DFT results

* hexagonal CoPtSSe (#187), lattice fixed to that of CoNiSSe: DFT-PBE mean nearest-neighbour distance 2.392 Å, mean Pt-site bond distance (CN = 8) 2.573 Å
* rhombohedral ZrTaSi<sub>2</sub> (#166): SCAN mean atomic volume 18.0 Å^3/atom
* cubic Pb<sub>2</sub>YNbO<sub>6</sub> (#225): DFT-PBE mean atomic volume 15.0 Å^3/atom
* monoclinic AlB<sub>5</sub>N<sub>5</sub>P (#8), shear strain of +1.5% between the [100] and [010] directions: PBE+D3(BJ) strain-induced change in total energy 1.324 meV per atom, shear stress τ 2.397 GPa
* hexagonal Y<sub>3</sub>TiO<sub>6</sub> (#189), +2.25% biaxial strain parallel to (0001), zero out-of-plane strain: DFT-PBEsol N(E) within ~0.2 eV of E<sub>F</sub> 0.473 states/eV per atom, spin polarisation near the Fermi level 71.35 %, max. atomic spin moment m<sub>s</sub> 0.505 μ_B, strain-induced change in total energy 10.83 meV per atom, average in-plane stress (tensile positive) 4.646 GPa
* cubic cadmium(II) fluoride, -4.5% strain along the [110] axis, no transverse cell relaxation: HSE06@PBE calculated min. direct gap 5.640 eV [experiment: unstrained CdF2 (Fm-3m): smallest direct gap 8.4 eV]
* monoclinic TaNb<sub>2</sub>AsO<sub>10</sub> (#6): DFT-PBEsol mean atomic volume 13.2 Å^3/atom
* orthorhombic AuSn<sub>2</sub>Sb<sub>2</sub> (#21), -2.25% strain along the [100] axis, no transverse cell relaxation: DFT-PBEsol calculated band gap 0.00 eV
* monoclinic YSc<sub>2</sub>Al<sub>3</sub>N<sub>6</sub> (#8): AM05 CBM effective mass 0.29 m_e
* monoclinic Ni<sub>3</sub>CdGe<sub>4</sub>O<sub>8</sub> (#6): DFT-PBE (remark: not the ground state) N(E) within ~0.4 eV of E<sub>F</sub> 0.311 states/eV per atom, spin polarisation near the Fermi level -65.37 %, max. atomic spin moment m<sub>s</sub> 1.490 μ_B
* GeSiN2O (Cc), -1.5% biaxial strain in the (001) plane: DFT-PBE mean atomic volume 12.8 Å^3/atom
* ZrNbCN (P4mm), P4mm order with 33% unlike pairs: DFT-PBE unit-cell edge length a 3.221 Å, lattice parameter c 18.19 Å, density ρ 7.398 g/cm³, mean nearest-neighbour distance 2.243 Å